Computed values

crystal & symmetry & system & theory & remark & result & measured \\
\hline
Pt2Sr & Fd-3m, No. 227 & - & PW91+SOC & - & computed E_gap 0.00 eV & band gap = 0 eV (C15, a metal, no gap) \\
HfSiC2 & P3m1, No. 156 & - & optB88-vdW & - & computed minimum direct energy gap 1.355 eV & - \\
inverse perovskite Ca3NTl & - & - & GGA-PBEsol & - & E_f -0.72 eV atom⁻¹ & - \\
MoNbTa & I4mm, No. 107 & - & GGA-PBEsol & - & phonon-limited basal-plane resistivity at room temperature 8.070 uOhm cm; ρc (phonon-limited, 300 K) 12.42 uOhm cm; electron-phonon coupling strength λ 0.462; electronic mean free path at room temperature 7.989 nm & - \\
sodium & C2/m, No. 12 & - & GGA-PBEsol & - & calculated density 1.074 g/cc; interaxial angle β in the conventional cell 101.4 degrees & Na (β, bcc, Im-3m): density = 0.97 g/cm³ (293 K) \\
hexagonal nickel selenide & - & - & r²SCAN & - & V/N 15.2 Å³ per atom & volume = 15.51 Å³/atom (diffraction) \\
Ir3Mo & P63/mmc, No. 194 & - & GGA-PBEsol & - & resistivity ρ at 300 K 13.7 uOhm cm & - \\
alpha-diplatinum silicide & - & under 1.5 GPa & GGA-PBEsol & - & V/N 15.2 Å³ per atom & Pt2Si (I4/mmm) at ambient pressure: volume = 15.49 Å³/atom (diffraction) \\
B2PSb & P-4m2, No. 115 & - & LDA & - & conduction-band effective mass 0.31 m_0 & - \\
TiTa2Ru3 & P4/mmm & - & GGA-PBE & doubtful: it includes the strain energy of another functional's geometry & E_f -0.44 eV atom⁻¹ & - \\
CuRuTa2 & P4mm, No. 99 & - & PET-OMAD-S (machine-learned potential) & - & frequency of the lowest Γ-point optical mode (negative values denote imaginary frequencies) 128.1 cm⁻¹ & - \\
NbWMoNi & F-43m & - & r²SCAN & - & V/N 15.1 Å³ per atom & - \\
B11 AuTi & P4/nmm, No. 129 & - & GGA-PBE & - & electronic density of states near the Fermi level (within about 0.2 eV) 0.545 states/eV per atom; Fermi velocity averaged over the Fermi surface 4.121 10⁵ m/s & - \\
rock-salt zirconium nitride & - & - & optB88-vdW & - & electronic density of states near the Fermi level (within about 0.2 eV) 0.342 states/eV per atom; Fermi velocity averaged over the Fermi surface 9.978 10⁵ m/s; direction-averaged Drude plasma frequency 8.660 eV; directionally averaged resistivity–mean free path product 6.713 10⁻¹⁶ Ω m² & ZrN (Fm-3m): plasma energy = 8.08 eV (film, Drude-Lorentz fit to a published dielectric function) \\
RhCu & P-3m1, No. 164 & - & GGA-PBEsol & - & electronic density of states near the Fermi level (within about 0.2 eV) 1.098 states/eV per atom; Fermi velocity averaged over the Fermi surface 3.377 10⁵ m/s; direction-averaged Drude plasma frequency 6.194 eV; intraband plasma frequency ωp (E ∥ ab) 6.443 eV; c-axis Drude plasma frequency 5.665 eV; directionally averaged resistivity–mean free path product 6.633 10⁻¹⁶ Ω m² & - \\
Ga2AlAs3 & I-4m2 & +2.25% uniaxial strain along [100], other dimensions held & PBE0 & - & computed E_gap 2.04 eV & - \\
B2 GaNi & - & cell parameters taken from NiAl & GGA-PBE & - & computed E_gap 0.00 eV & - \\
AlB2-type YB2 & P6/mmm & - & GGA-PBEsol & - & C13 86.35 GPa; C33 351.1 GPa; C44 172.1 GPa; Poisson's ratio (Voigt–Reuss–Hill average) 0.145; longitudinal wave velocity of the polycrystalline aggregate 8.657 km/s; vt (polycrystal) 5.580 km/s & - \\
half-Heusler TiRhSb & F-43m & - & PET-OMAD-S (machine-learned potential) & - & V/N 18.6 Å³ per atom & - \\
face-centered cubic palladium & - & - & GGA-PBEsol & - & V/N 14.6 Å³ per atom & volume = 14.71 Å³/atom (diffraction) \\
Ti2AgAl & P3m1 & - & r²SCAN & - & Fermi velocity averaged over the Fermi surface 2.867 10⁵ m/s; direction-averaged Drude plasma frequency 2.653 eV; intraband plasma frequency ωp (E ∥ ab) 3.191 eV; c-axis Drude plasma frequency 0.869 eV; directionally averaged resistivity–mean free path product 24.15 10⁻¹⁶ Ω m²; (ρλ)_ab 16.94 10⁻¹⁶ Ω m² & - \\
zinc oxide & F-43m, No. 216 & (001)-plane biaxial strain: +1% & GGA-PBEsol & - & V/N 11.8 Å³ per atom & unstrained ZnO (P63mc): volume = 11.90 Å³/atom (293 K, diffraction) \\
hcp La & P63/mmc & - & r²SCAN & - & a-axis lattice constant 3.818 Å; unit cell dimension c 6.009 Å; calculated density 6.083 g/cc; mean NN distance 3.726 Å; smallest first-neighbour distance of lanthanum 3.726 Å; d_max from La to its first coordination shell 3.818 Å & La (α, P63/mmc): density = 6.17 g/cm³ (300 K) \\
3C-SiC & F-43m & -2% uniaxial strain along [001] & GGA-PBEsol & - & frequency of the lowest Γ-point optical mode (negative values denote imaginary frequencies) 791.8 cm⁻¹ & - \\
calcite-type cadmium carbonate & - & - & GGA-PBEsol & - & computed E_gap 2.76 eV & - \\
wurtzite aluminum nitride & - & (0001)-plane biaxial strain: +2% & GGA-PBEsol & - & mh* (harmonic average over directions) 0.636 m_0; Voigt–Reuss–Hill shear modulus 116.5 GPa; VRH Young's modulus 286.9 GPa; C11 346.6 GPa; C12 108.8 GPa & unstrained AlN (P63mc): shear modulus = 126 GPa (ceramic, hot-pressed), Young's modulus = 345 GPa (bulk value), C11 = 410 GPa, C12 = 140 GPa \\
InPdAu2 & P3m1, No. 156 & - & GGA-PBE & - & electronic density of states near the Fermi level (within about 0.2 eV) 0.360 states/eV per atom & - \\
Zr2Ni & I4/mcm & +2.4% uniaxial strain along [100] & GGA-PBEsol & - & computed E_gap 0.00 eV & unstrained Zr2Ni (I4/mcm): band gap = 0 eV (a metal, no gap) \\
hexagonal indium nitride & - & - & PBE+D4 & - & V/N 15.9 Å³ per atom & volume = 15.39 Å³/atom (diffraction) \\
TiKS2 & P-3m1, No. 164 & - & WC & - & Debye temperature from elastic constants 431.1 K & - \\
Zn2SeTe & P-4m2, No. 115 & (001)-plane biaxial strain: -3.6% & Stillinger-Weber (force field) & - & V/N 24.9 Å³ per atom & - \\
PtPdGe & I-4m2, No. 119 & - & GGA-PBEsol & - & C13 160.8 GPa; C33 198.7 GPa; C44 54.65 GPa; direction-averaged Drude plasma frequency 6.776 eV; intraband plasma frequency ωp (E ∥ ab) 5.552 eV; c-axis Drude plasma frequency 8.723 eV & - \\